| Crystal | Space group | Case | experimental value | Theory | Remark | Result |
|---|---|---|---|---|---|---|
| Al4GeO8 | C2/m, no. 12 | (001) face, slab thickness = 15.2 Å | - | r2SCAN | - | ionization potential (IP) 6.92 eV |
| benitoite-type BaO9Si3Ti | - | - | a = 6.61, c = 9.72 Å (benitoite) | PBE | - | unit-cell parameter a 6.719 Å; unit-cell parameter c 9.890 Å |
| VW2 | Fmmm, no. 69 | (001) face, slab thickness = 6.5 Å | - | PBEsol | - | average nearest-neighbor distance 2.582 Å; film thickness t from the outermost nuclear positions 4.131 Å; minimum interatomic distance 2.582 Å |
| SrCdSnH2 | P3m1 | (11-20) surface, 9.5 Å film | - | PBEsol | - | surface energy per unit area 0.60 J/m2 |
| AlGaN2 | P-4m2 | (100) surface, 11.0 Å film | - | r2SCAN | - | electron affinity (EA) 3.33 eV |
| CaF2 | Pnma, no. 62 | - | CaF2 (Fm-3m): band gap 12.1 eV | r2SCAN | - | theoretical largest energy gap near the Fermi level 8.800 eV; theoretical HOMO-LUMO energy gap ΔE_HL 8.800 eV |
| graphite (C) | P63/mmc | sheet, 3 layers | C (single-layer graphene, P63/mmc): work function 4.57 eV (monolayer) | HSE06 | - | work function φ 4.35 eV |
| ordered Mg0.5Zn0.5O | P-6m2, no. 187 | (11-20) face, slab thickness = 5.2 Å | - | LDA | doubtful: it includes the strain energy of another functional's geometry | surface energy per unit area 1.53 J/m2 |
| ordered MgSn0.5Ge0.5O3 | R3, no. 146 | Bi_Ge, sublattice concentration 1/4 | - | SevenNet-l3i5 (machine-learned potential) | - | substitutional energy 2.99 eV |
| AsBaFZn | P4/nmm, no. 129 | neutral V_F, periodic cell with 32 atoms | - | r2SCAN | - | mean outward NN displacement Δr around the defect 0.170 Å; maximum host-atom displacement Δr_max 0.188 Å |
| Ge6PbSi5 | P3m1, no. 156 | Ga_Si (site 3 of 5), 5% Ga doping | - | PBEsol | - | DOS within ~0.4 eV of E_F 0.102 states/eV per atom |
| Pt2Si3 | P63/mmc, no. 194 | neutral V_Si (4-fold site), Si-rich environment, 30 atoms per supercell | - | MACE-MPA-0 (machine-learned potential) | - | defect formation enthalpy ΔH_f 0.62 eV |
| ordered InTe0.5Se0.5 | R3m, no. 160 | sheet, 2-layer | - | PBEsol+D3(BJ) | - | m_h* (harmonic average over directions) 1.946 m_0 |
| InGaAsSb | R3m | Te substituting for As (next to 1 Ga and 3 In), 12.5% Te | - | PBE | - | DOS within ~0.4 eV of E_F 0.112 states/eV per atom |
| cubic BaTiO3 | Pm-3m | neutral Ba vacancy, 35-atom cell | - | PBE+U | doubtful | total spin magnetic moment of the cell 1.999 μ_B |
| CNTaTi | R3m, no. 160 | Sb_Ta, sublattice concentration 1/7 | - | r2SCAN+D3(BJ)-ATM | - | DOS within ~0.4 eV of E_F 0.303 states/eV per atom |
| ilmenite-type O3SnZn | R-3, no. 148 | (0001) face, slab thickness = 19.1 Å | - | PBE | - | average nearest-neighbor distance 2.025 Å; film thickness t from the outermost nuclear positions 16.95 Å; minimum interatomic distance 1.909 Å |
| delta-AuSn | - | (11-20) face, slab thickness = 4.3 Å | - | PBEsol | - | work function φ 4.11 eV |
| ordered Ga0.6Al0.4P0.2Sb0.2As0.6 | Cm, no. 8 | - | - | PET-OMat-S (machine-learned potential) | - | polycrystalline P-wave velocity 5.016 km/s; transverse sound velocity v_t of the polycrystalline aggregate 2.929 km/s; Debye temperature from elastic wave velocities 333.9 K |
| AsGePZn | R3m, no. 160 | neutral Zn_i, 28-atom cell, chemical potentials of the pure elements | - | PBE | - | defect formation enthalpy ΔH_f 0.65 eV |
| AgAl | P-3m1 | (10-10) surface, 10.3 Å film | - | PBE | - | work function φ 4.34 eV |
| Pt3S6Se2Sn | P3m1, no. 156 | Sb_Se (site 2 of 2), sublattice concentration 1/6 | - | PET-OMat-S+D3(BJ) (machine-learned potential) | - | substitutional energy 0.47 eV |
| ordered Zn0.5Cd0.5S | P-4m2, no. 115 | - | - | PET-OMat-S (machine-learned potential) | - | Debye temperature from elastic wave velocities 278.8 K |
| FeNi2Zn | Pmmm | (110) surface, 6.1 Å film | - | PBE | - | magnetic moment 0.94 μ_B/atom |
| B2Zr | Cmmm, no. 65 | - | B2Zr (P6/mmm): density 6.17 g/cm³ (ceramic, hot-pressed) | PBE | - | unit-cell parameter a 3.167 Å; b-axis length 5.488 Å; density 6.099 g/cc; average nearest-neighbor distance 2.067 Å; average distance from Zr to its 12 nearest neighbors 2.544 Å |
| Ni4Si3Ti | R3, no. 146 | - | - | r2SCAN | - | DOS within ~0.4 eV of E_F 0.562 states/eV per atom |
| ordered Sc0.6In0.4N | C2/m, no. 12 | - | - | PET-OMAD-S (machine-learned potential) | - | formation enthalpy -1.16 eV atom⁻¹ |
| ordered AlSb0.5P0.5 | P-4m2, no. 115 | - | - | PBE | - | V/N 25.1 Å3/atom |
| Cd5HgS3Se3 | Pm, no. 6 | - | - | PBE | - | V/N 28.1 Å3/atom |
| ordered Hf0.5Zr0.5O2 | I-4m2, no. 119 | (100) face, slab thickness = 8.0 Å | - | PBE | - | surface energy per unit area 0.90 J/m2 |
| cristobalite-like BO4P | - | Ge_P, sublattice concentration 1/5 | - | PBE | - | total spin magnetic moment of the cell 1 μ_B; maximum spin magnetic moment on a single atom 0.143 μ_B |
| As2InTi | P3m1, no. 156 | (11-20) face, slab thickness = 6.3 Å | - | PBEsol | - | maximum spin magnetic moment on a single atom 0.491 μ_B |